{"compound": "monoclinic Al3Ga2InAs4Sb2", "space_group": "No. 8", "system": "-3% uniaxial strain along [100]", "method": "r2SCAN", "lattice parameter along the a axis [Å]": 15.04, "b lattice parameter [Å]": 4.191, "unit-cell edge length c [Å]": 10.06, "mass density [g/cm3]": 4.787, "average nearest-neighbor distance [Å]": 2.495, "d_min(Sb–first shell) [Å]": 2.577}
{"compound": "rhombohedral B2NAs", "space_group": "No. 160", "system": "on the lattice of B2NP", "method": "r2SCAN", "lowest zone-center optical phonon frequency (negative if imaginary) [cm^-1]": 122.2}
{"compound": "trigonal TiSc2SrO6", "space_group": "No. 164", "method": "DD-r2SCANH", "theoretical Eg (direct) [eV]": 4.095}
{"compound": "tetragonal ordered In0.4Al0.6As", "space_group": "No. 119", "system": "at 1 GPa", "method": "rMS-RPBEl", "mean atomic volume [A^3/atom]": 25.2}
{"compound": "cubic ReSTe", "space_group": "No. 216", "method": "HISS", "mean atomic volume [A^3/atom]": 21.1, "measured": "volume 21.19 Å³/atom (diffraction)"}
{"compound": "monoclinic InAl3NP2As", "space_group": "No. 6", "method": "r2SCAN", "mean atomic volume [A^3/atom]": 19.1}
{"compound": "tetragonal HgTl2SiSe4", "space_group": "No. 121", "system": "+3% biaxial strain in the (100) plane, other dimensions held", "method": "HSE06", "theoretical band gap [eV]": 1.62}
{"compound": "orthorhombic ordered AlAs0.5P0.5", "space_group": "No. 21", "method": "r2SCAN", "hole conductivity effective mass (directional harmonic mean) [m_0]": 0.317}